* A15 Ta3Au, +1% uniaxial deformation along [001], cell otherwise fixed: r²SCAN (remark: without LO-TO splitting) highest zone-center phonon 224 cm-1
* Cs2SeN2 [R-3m]: r²SCAN density 3.959 g/cm³, mean distance to the nearest neighbour 2.496 Å, lattice constant a 5.970 Å, lattice constant c 15.20 Å, mean distance from the Se site to its 14 nearest neighbours 3.819 Å
* epsilon-FeSi-type NiSi: PET-OMat-S (machine-learned potential) lowest optical phonon at the zone centre (negative if imaginary) 116.6 cm⁻¹
* 1T-TaS2, biaxially strained by -1.2% in the (0001) plane: LDA (remark: without LO-TO splitting) highest zone-center phonon 388 cm-1 [experiment: unstrained TaS2 (2H, P63/mmc): highest zone-centre phonon = 404 cm⁻¹ (single crystal, 300 K, Raman spectroscopy)]
* MoCoRh5Ga [Pmmm]: PBEsol+SOC density of states within about 0.2 eV of the Fermi level 0.795 states/eV per atom
* AlGa3Se6 [Cm]: HSE06 electron effective mass 0.23 m_e
* Pt2CdGa [P4/mmm]: r²SCAN formation energy -0.5 eV/atom
* CsHSe [Ama2]: r²SCAN calculated band gap 3.2 eV
* Cd3HgS3Te [R3m]: evGW0@r²SCAN calculated band gap 1.1 eV
* Cd2La2Sb2N [I4/mmm]: PBEsol density of states within about 0.2 eV of the Fermi level 0.382 states/eV per atom, shear modulus (Hill average) 30.02 GPa, Young's modulus (Hill average) 77.31 GPa, elastic constant C11 95.35 GPa, elastic constant C12 55.57 GPa, elastic constant C13 29.60 GPa
* HfZrSn2Se8 [I-4m2]: LDA volume 26 Å³/atom
* V3N [P6322], same cell size and shape as Co3N: r²SCAN density of states within about 0.2 eV of the Fermi level 1.002 states/eV per atom
* TiNbGaAl [Pmmm], +2% biaxial strain in the (100) plane: PET-OMat-S (machine-learned potential) volume 16 Å³/atom
* PbBr2 [P42/mnm]: r²SCAN calculated band gap 3.0 eV [experiment: PbBr2 (Pnma): optical gap = 3.97 eV (8 K, polarized reflectance)]
* PbCd2Te3 [Cc]: PBEsol (remark: without LO-TO splitting) highest zone-center phonon 151 cm-1
* HfBC [P63/mmc]: r²SCAN density 11.85 g/cm³, mean distance to the nearest neighbour 1.975 Å, lattice constant a 2.929 Å, lattice constant c 7.594 Å, mean distance from the Hf site to its 12 nearest neighbours 2.543 Å
* LaIn2Ge2 [P-3m1]: LDA formation energy -0.4 eV/atom
* ordered In0.5Ga0.5S [R3m], biaxially strained by -1% in the (0001) plane: r²SCAN+D3(BJ) lattice constant a 3.675 Å, lattice constant c 24.11 Å, density 4.393 g/cm³, mean distance to the nearest neighbour 2.418 Å, shortest distance from Ga to its first shell of neighbours 2.356 Å, longest distance from Ga to its first shell of neighbours 2.615 Å
* Sn3SSe5 [R3]: r²SCAN+D3(BJ) formation energy -0.5 eV/atom
* Mn2GaGe [Fm-3m]: HSE06 volume 17 Å³/atom
* Au2Ni3Sn2 [R-3m]: r²SCAN+rVV10 volume 15 Å³/atom
* RbAg3Te2 [P-3m1]: r²SCAN+D4 hole mass (harmonic mean over directions) 0.503 m_e
* Y2Si2CN6 [Immm]: r²SCAN volume 16 Å³/atom
* Cu2CdSiSe4 [I-42m]: PBEsol hole mass (harmonic mean over directions) 0.156 m_e, shear modulus (Hill average) 25.62 GPa, Young's modulus (Hill average) 68.51 GPa, elastic constant C11 93.56 GPa, elastic constant C12 61.86 GPa